Simulation summary

HSE06+D3 predicts that CBrN (Pmmn) (+1.6% biaxial strain in the (010) plane) has an atomic volume of 24.3 Å³/atom. PBEsol gives Ti3Ni3GeSi2 (Imm2) a calculated band gap E_g of 0.72 eV. HSE06 predicts that Au7Al3 (C2/m) (on the lattice of Pd7Al3) has a calculated band gap E_g of 0.00 eV. LDA+SOC gives rutile VO2 (P4_2/mnm, #136) (+4.5% shear, axes [001] and [100]) a density of states N(E) averaged over approximately E_F ± 0.2 eV of 0.671 states/eV per atom, a maximum atom-resolved spin moment of 0.889 Bohr magnetons and a largest magnitude of the atomic orbital moment μ_L of 0.019 Bohr magnetons. r²SCAN predicts that Mn13CoIr2 (P4/mmm, #123) (remark: doubtful: it relaxed to a cell whose proportions differ from the given one's by over 8%; without LO-TO splitting) has a maximum zone-center phonon frequency (no LO-TO splitting) of 273 cm^-1. HSE06 predicts that WTiV2O8 (Cm, #8) has a total magnetic moment per atom of 0.33 μB per atom. PBEsol predicts that ordered Hf0.5Ti1.5P (I4mm, #107) has a lowest ω_opt(Γ) (< 0 if imaginary) of 135.0 cm^-1. PBEsol gives NbFe3 (Pm-3m, #221) a C12 of 203.2 GPa, a C44 of 137.1 GPa, a maximum atom-resolved spin moment of 1.035 Bohr magnetons, a polycrystalline Poisson's ratio ν (Hill average) of 0.332, an aggregate compressional wave velocity V_P of 6.221 km/s and a speed of sound (shear waves, polycrystal) of 3.121 km/s. HSE06@PBE predicts that LaSeF (P6_3/mmc, #194) (biaxial ε_∥ = -1%, (0001) plane) has a calculated smallest direct gap of 2.819 eV. Experiment gives unstrained LaSeF (P63/mmc) a band gap of 2.81 eV (powder, diffuse reflectance). PBEsol predicts that Rh4Ni (R-3m, #166) has a total magnetic moment per atom of 0.14 μB per atom. PBEsol gives Sr2IrPtGa4 (Amm2, #38) (biaxial ε_∥ = -0.75%, (001) plane) a density of states N(E) averaged over approximately E_F ± 0.2 eV of 0.460 states/eV per atom, an energy difference ΔE with respect to the unstrained lattice of 1.261 meV atom⁻¹ and a direction-averaged in-plane stress σ_ip (positive for tension) of -1.166 GPa. r2SCAN+SOC gives Ti3Mo4 (I4/mmm, #139) (biaxial ε_∥ = -0.8%, (001) plane) a density of states N(E) averaged over approximately E_F ± 0.2 eV of 0.985 states/eV per atom. r²SCAN predicts that PbMg7S6Se2 (P3m1, #156) (with the lattice vectors of CdMg7S6Se2) has a CBM effective mass of 1.31 m_e. r²SCAN predicts that CsGeN (P4/nmm, #129) has a hole effective mass (harmonic mean over directions) of 2.267 m_e. rVV10 gives Cu2AuSn (P4/mmm, #123) a density of states N(E) averaged over approximately E_F ± 0.2 eV of 0.305 states/eV per atom and an avg. Fermi velocity v_F of 10.45 10⁵ m/s. PET-MAD-S 1.6 (machine-learned potential) predicts that WNb2Ge2Si4 (C2/m) (remark: without LO-TO splitting) has a maximum zone-center phonon frequency (no LO-TO splitting) of 353 cm^-1. vdW-DF-C09 gives KNiO6I (P312, #149) (ε_[0001] = -1.2%, uniaxial) a calculated smallest direct gap of 1.173 eV. PET-OMat-S (machine-learned potential) gives GeTa4C4Sn (I-4) a lowest ω_opt(Γ) (< 0 if imaginary) of 49.37 cm^-1. r²SCAN predicts that ordered Ge0.75Si0.25 (C2/m, #12) (ε_[100] = +1.5%, uniaxial) has a calculated band gap E_g of 0.55 eV. PBEsol gives Ru3AlCo3 (R3m) (-3.6% uniaxial strain along [0001]) (remark: not the ground state) an atomic volume of 12.1 Å³/atom. r2SCAN+D3(BJ) gives BiSBr (P3m1) an atomic volume of 29.9 Å³/atom. When BiSBr (Pnma) is measured, the volume is 26.00 Å³/atom (diffraction). PBEsol+SOC predicts that Na3LuCl6 (R3, #146) has an atomic volume of 25.3 Å³/atom. r2SCAN+D3(BJ)-ATM gives ZrTi3B2 (P-1) (+1.5% biaxial strain in the (100) plane) an atomic volume of 14.1 Å³/atom. r²SCAN gives CoNi7B4 (Cmm2) a density of states N(E) averaged over approximately E_F ± 0.4 eV of 0.639 states/eV per atom, a near-E_F spin polarization of -15.10 %, a G_Hill of 115.1 GPa, a polycrystalline Young's modulus (Hill) of 303.0 GPa, a maximum atom-resolved spin moment of 1.348 Bohr magnetons and a polycrystalline Poisson's ratio ν (Hill average) of 0.316.